DFT results

Crystal & Symmetry & System & experimental value & Theory & Calculated band gap [eV] \\
\hline
AuSiAs & R3m & - & - & GW (G0W0@r2SCAN) & 1.39 \\
Cd$_{3}$S$_{2}$Te & P6$_{3}$mc, no. 186 & - & - & r2SCANh & 0.83 \\
AgGaSSe & I2$_{1}$2$_{1}$2$_{1}$, no. 24 & in the AgInSSe lattice & AgGaSSe (alloy, I-42d): band gap 2.33 eV (nanostructure, UV-vis absorption edge extrapolation) & r2SCAN meta-GGA & 0.85 \\
Mg$_{2}$LaNbO$_{6}$ & I4/m, no. 87 & - & - & r2SCAN meta-GGA & 1.96 \\
AlBiO$_{4}$ & Cmmm, no. 65 & - & - & r2SCAN0 & 2.44 \\
Hf$_{2}$In & P6$_{3}$/mmc, no. 194 & - & - & BEEF-vdW & 0.00 \\
TlInCl$_{3}$ & R3, no. 146 & -0.75% (0001) biaxial strain & - & v2-sregTM & 1.99 \\
HfTiTe4 & P2/m & at 1.5 GPa & - & HSE06+D3(BJ) & 0.00 \\
4H-zinc(II) sulfide & - & uniaxially strained by -1% along [11-20] & unstrained ZnS (4H, P63mc): band gap 3.85 eV & MVS & 3.37 \\
Mg$_{2}$SrO$_{3}$ & P-3m1, no. 164 & - & - & HSE06 hybrid DFT & 4.80 \\
In4NSbPAs & Cm & +1.5% uniaxial strain along [010] & - & SOGGA & 0.00 \\
RbNaMgO$_{2}$ & C2/c, no. 15 & 10 GPa & - & HSE12 & 5.55 \\
In$_{4}$SbP$_{3}$ & Cm, no. 8 & - & - & HSE12s & 0.47 \\
CaSn2Se3 & Immm & - & - & DD-RSH-CAM & 0.65 \\
SnO$_{2}$ (stannic oxide) & Ibam, no. 72 & - & SnO2 (rutile, P42/mnm): band gap 3.7 eV (0 K) & GW (G0W0@r2SCAN) & 3.40 \\
Cl$_{3}$F & Cmc2$_{1}$, no. 36 & 8 GPa & - & TASK & 2.83 \\